Simulation summary

With rev-vdW-DF2, we obtain for α-MoTe2 (uniaxial strain ε = -1% along [11-20]) a lowest zone-centre optic mode frequency (negative when imaginary) of 24.26 cm⁻¹.
With r2SCAN, we obtain for a freestanding sheet of BiTeI (biaxial in-plane strain ε = +1%) (remark: doubtful) an E_vac − E_VBM of 6.28 eV.
Calculations on ordered Rb0.5Na0.5O4I (R-3m, No. 166) with PBEsol (remark: doubtful) yield a formation enthalpy of -0.76 eV per atom.
Calculations on BaPbTi2O6 (Pmm2, No. 25) ([001]–[010] shear strain: +1.5%) with PBEsol yield an E(ε) − E(0) of 0.721 meV per atom and a σ_shear of 1.227 GPa.
Calculations on In2PSb (P3m1) with PBEsol yield a lowest zone-centre optic mode frequency (negative when imaginary) of 32.44 cm⁻¹.
Calculations on WTi2VO8 (Cmm2, No. 35) with LDA yield a calculated band gap of 0.00 eV.
Calculations on ordered W0.5Mo0.5O3 (Pmm2, No. 25) with PBEsol yield a cell volume per atom of 13.9 Å³ per atom.
Calculations on ordered Cd0.2Hg0.2Zn0.6S (R3m, No. 160) with HSEsol yield a calculated direct band gap of 1.660 eV.
In experiments on unstrained Fe0.5Ni0.5 (alloy, Fm-3m), the saturation moment per atom is 1.56 μB (single crystal, 300 K, disordered, volume magnetization). Calculations on tetrataenite (NiFe) ((001) plane strained biaxially by -0.5%) with PW91 yield a magnetic moment of 1.62 μ_B/atom.
Experimentally, Fe3ZnN (Pm-3m) has a saturation moment per atom of 0.9576 μB (5 K, magnetometry). Calculations on Fe3ZnN (Pm-3m, No. 221) with r2SCAN yield a magnetic moment of 1.41 μ_B/atom.
With PBE+U, we obtain for RbVAs2O8 (R-3, No. 148) a magnetic moment of 0.00 μ_B/atom.
With revPBE, we obtain for YRe2SiC (Cmcm, No. 63) (uniaxial strain ε = +0.75% along [100]) a DOS within ~0.2 eV of EF of 0.429 states/eV per atom.
Calculations on NiCu (R-3m) with PBE yield a magnetic moment of 0.23 μ_B/atom.
Calculations on GdLaRu4Si4 (Cmmm) (+1% biaxial strain in the (010) plane, other dimensions held) with r2SCAN yield a magnetic moment of 0.72 μ_B/atom.
Calculations on PbSrTi2O6 (P4/mmm) (at 5 GPa) with revTPSS yield a cell volume per atom of 11.9 Å³ per atom.
Calculations on HfTa3Cr2C6 (C2) (spins ferromagnetic) with PBEsol yield a DOS within ~0.4 eV of EF of 0.445 states/eV per atom, a spin polarisation near the Fermi level of 30.64 % and a max. atomic spin moment ms of 1.978 μ_B.